We ran DFT-r2SCAN on SrCo2As2 (I4/mmm) and found that its V/N is 18.2 Å³ per atom. We ran DFT-r2SCAN on La4NiPtSb4 (P21/m) and found that its V/N is 28.7 Å³ per atom. We ran DFT-r2SCAN on orthorhombic perovskite NdCuO3 and found that its V/N is 11.3 Å³ per atom. In experiments on LiAg (Pm-3m), the volume is 15.90 Å³/atom (diffraction). When LiAg (C2/m) is calculated with DFT-r2SCAN, the V/N is 16.2 Å³ per atom. When KAlW2O8 (P-3m1) is calculated with DFT-PBE, the V/N is 16.8 Å³ per atom. We ran DFT-r2SCAN on EuHfO3 (I4/mcm) and found that its V/N is 13.6 Å³ per atom. When CsNaAu2 (I-42d) is calculated with DFT-r2SCAN, the V/N is 34.6 Å³ per atom. We ran r²SCAN+rVV10 on (ClO2)IrF6 (Pmmn) and found that its V/N is 14.4 Å³ per atom. When ErMgNi4 (F-43m) is calculated with DFT-PBE, the V/N is 14.2 Å³ per atom. When BaPdPtSb2 (I4/mmm) is calculated with DFT-r2SCAN, the V/N is 24.7 Å³ per atom. We ran DFT-PBE on SrPtAl2Si (I4mm) and found that its V/N is 19.9 Å³ per atom. When Cs7Na5Ce4F24 (Cm) is calculated with r²SCAN+U, the V/N is 19.4 Å³ per atom. We ran DFT-PBE on MoCl5 (C2/m) and found that its V/N is 33.1 Å³ per atom. When Mg2NiCu3 (R-3m) is calculated with DFT-r2SCAN, the V/N is 13.7 Å³ per atom. We ran DFT-r2SCAN on Mn3Ni4Al (Im-3m) and found that its V/N is 12.3 Å³ per atom. We ran r²SCAN+rVV10 on Cu2HgCl4 (I-42m) and found that its V/N is 22.9 Å³ per atom. When FeCr3S6 (P-1) is calculated with DFT-r2SCAN, the V/N is 18.1 Å³ per atom. We ran DFT-r2SCAN on Y3Cu3O8 (Cm) and found that its V/N is 13.4 Å³ per atom. When Li4BaSr (P63mc) is calculated with DFT-r2SCAN, the V/N is 34.2 Å³ per atom. We ran DFT-r2SCAN on Li3NiH5 (P4/mmm) and found that its V/N is 7.9 Å³ per atom. Measurements on (H3O)F (Pnma) find a volume of 8.03 Å³/atom (diffraction). We ran r²SCAN+rVV10 on (H3O)F (Pnma) and found that its V/N is 7.3 Å³ per atom. When NaTl4O2I (C2/c) is calculated with r²SCAN+rVV10, the V/N is 26.4 Å³ per atom. When Cs2Tl3I7 (P4/mmm) is calculated with r²SCAN+rVV10, the V/N is 46.9 Å³ per atom. When NaPtSi (P213) is calculated with DFT-r2SCAN, the V/N is 21.7 Å³ per atom. When K2TiP2 (Ibam) is calculated with DFT-PBE, the V/N is 29.8 Å³ per atom. We ran DFT-r2SCAN on PdTeI (P42/mmc) and found that its V/N is 30.4 Å³ per atom. When Cs3Fe4(PO4)4 (P1) is calculated with DFT-r2SCAN, the V/N is 17.2 Å³ per atom. We ran DFT-r2SCAN on Cs3Co2H9 (R3m) and found that its V/N is 16.5 Å³ per atom. We ran rev-vdW-DF2 on CsNaO (R-3m) and found that its V/N is 23.3 Å³ per atom. When Cu11S8 (R3m) is calculated with DFT-r2SCAN, the V/N is 15.9 Å³ per atom. We ran r²SCAN+U on NaWF6 (C2/m) and found that its V/N is 16.7 Å³ per atom. We ran DFT-HSE06 on SrLa2ON2 (Immm) and found that its V/N is 18.2 Å³ per atom.